Calculated properties

caesium arsenate (space group Imm2); DFT-PBEsol; volume 23.5 Å³ per atom; vs experiment: Cs3AsO4 (Pnma): volume 23.30 Å³/atom (diffraction)